First-principles data

rhombohedral Al₄C₃ (R3̄m) / rSCAN / theoretical bandgap energy 1.67 eV; vs expt.: band gap 2.0 eV (approximate value)
W₃Cu (Pm3̄m) / LDA / E_form 0.28 eV atom⁻¹
NiAs-type ScTe (P6₃/mmc), [0001] axis strained uniaxially by +1.2% / PBEsol / intrinsic resistivity at 300 K 49.0 μΩ·cm
RbAgBr2 (P4/mmm) / PET-OMAD-S (machine-learned potential) (remark: doubtful: the cell and its end members may not have kept one structure) / excess enthalpy over a mechanical mixture of Fm3̄m RbBr and Fm3̄m AgBr 178.1 meV atom⁻¹
marcasite-type FeP₂ / PBE / cell volume per atom 12.8 Å^3/atom
rock-salt YAs (Fm-3m) / PBE (remark: without LO-TO splitting) / highest Γ-point phonon frequency 177 cm-1
cubic CdS (F4̄3m) / HSE06 / theoretical bandgap energy 1.86 eV; vs expt.: band gap 2.42 eV (sphalerite, 298 K)
CdTe, (001) in-plane biaxial strain of +2% / LAK / lowest zone-center optical phonon frequency (negative if imaginary) 120.3 cm-1
RhPt (P4/mmm) / LDA / theoretical bandgap energy 0.00 eV
rock-salt ScS (Fm-3m), +1% biaxial strain in the (111) plane / PBEsol (remark: without LO-TO splitting) / highest Γ-point phonon frequency 320 cm-1
NaInO2 (P63/mmc), on the lattice of CuInO2 / r2SCAN (remark: doubtful) / direction-averaged hole mass mh (harmonic mean) 2.065 m_0
BeZn₂S₃ (P3m1), (101̄0) in-plane biaxial strain of +3% / PBEsol / average electron effective mass 0.21 m_0
LuAuSn (P6₃mc) / PBE / E_form -0.73 eV atom⁻¹
3R-ScCuO₂, (101̄0) in-plane biaxial strain of +1% / PBEsol / cell volume per atom 12.8 Å^3/atom; vs expt.: unstrained ScCuO2 (R-3m): volume 12.75 Å³/atom (diffraction)
rock-salt YS (Fm-3m), at 0.5 GPa / PBEsol / cell length a 5.449 Å / density 4.966 g/cc / average distance from each atom to its closest neighbor 2.725 Å / smallest first-neighbour distance of sulfur 2.725 Å / longest S–X distance (X = first-shell neighbor) 2.725 Å / volumetric strain -0.466 %; vs expt.: YS (Fm-3m) at ambient pressure: density 4.83 g/cm³; YS (NaCl structure, Fm-3m) at ambient pressure: a = 5.5 Å
ordered In₀.₅Al₀.₅N (R3̄m), (0001) in-plane biaxial strain of +2% / PBEsol / compression modulus 186 GPa
RuO₂ (P4₂/mnm), (001) in-plane biaxial strain of +3% / PBEsol / ε⊥ (normal to the (001) plane) -2.460 %
anti-CdI2-type Ta₂C / RPBE / density of electronic states g(E) within roughly 0.2 eV on either side of the Fermi level 0.242 states/eV per atom / average electron speed at the Fermi level 4.261 10⁵ m/s
rocksalt ScBi (Fm3̄m) / PET-OMAD-S (machine-learned potential) / Voigt–Reuss–Hill shear modulus 35.04 GPa / modulus of elasticity (Hill average) 87.69 GPa / C11 146.3 GPa / C12 15.00 GPa / C44 22.37 GPa / Voigt-Reuss-Hill Poisson ratio ν_VRH 0.251
LiBSiO₄ (I4̄), (001) in-plane biaxial strain of +0.8% / PBEsol / lowest zone-center optical phonon frequency (negative if imaginary) 257.1 cm-1 / isotropic average of the lattice thermal conductivity tensor at 300 K 22.42 W/m·K / κL perpendicular to c at 300 K 23.33 W/m·K / lattice thermal conductivity κL along c at 300 K 20.61 W/m·K / directionally averaged lattice thermal conductivity at 300 K without isotope scattering 22.84 W/m·K
TiWN₂ (P6̄m2) / r2SCAN (remark: doubtful) / unscreened plasma frequency along c 1.167 eV
RuNi (R3̄m) / MACE-MPA-0 (machine-learned potential) (remark: without LO-TO splitting) / highest Γ-point phonon frequency 174 cm-1
Hf₂TiNbN₄ (I4̄m2) / PBEsol / cell volume per atom 10.7 Å^3/atom
tetragonal Pt₂Si, pressure: 1.5 GPa / PBEsol / lowest zone-center optical phonon frequency (negative if imaginary) 139.2 cm-1 / ρab (phonon-limited, 300 K) 4.608 μΩ·cm / phonon-limited electrical resistivity ρc at 300 K 3.435 μΩ·cm / λep 0.262 / average distance an electron travels between collisions at 300 K 36.59 nm; vs expt.: Pt2Si (I4/mmm): resistivity 35.2 μΩ cm (film, 295 K, four-point probe)
TaTiAl2 (P4/mmm), 2 + 2 superlattice / PET-OMat-S (machine-learned potential) / cell volume per atom 16.5 Å^3/atom
Föppl-structure LiO, pressure: 1.5 GPa / GW (G0W0 from PBE) / theoretical lowest direct band-gap energy E_dir 5.358 eV; vs expt.: LiO (P63/mmc) at ambient pressure: optical gap 3.0 eV (powder, 295 K, UV/Vis diffuse reflectance)
NiSi2 (Fm-3m), at 4 GPa / GFN1-xTB (tight binding) / cell volume per atom 14.4 Å^3/atom; vs expt.: NiSi2 (Fm-3m) at ambient pressure: volume 13.17 Å³/atom (diffraction)
W (Im-3m) / LDA / cell volume per atom 15.4 Å^3/atom; vs expt.: volume 15.85 Å³/atom (diffraction)
zincblende CdSe (F4̄3m), pressure: 1.5 GPa / r2SCAN / cell volume per atom 28.0 Å^3/atom; vs expt.: CdSe (P63mc) at ambient pressure: volume 28.05 Å³/atom (diffraction)
Al / AM05 / compression modulus 86 GPa; vs expt.: bulk modulus 75 GPa (adiabatic)
YGa2 (P6/mmm), at 2 GPa / vdW-DF-C09 / theoretical bandgap energy 0.00 eV; vs expt.: YGa2 (C32, P6/mmm) at ambient pressure: band gap 0 eV (a metal, no gap)
hexagonal close-packed Lu / WC+SOC / density of electronic states g(E) within roughly 0.2 eV on either side of the Fermi level 1.654 states/eV per atom / average electron speed at the Fermi level 2.938 10⁵ m/s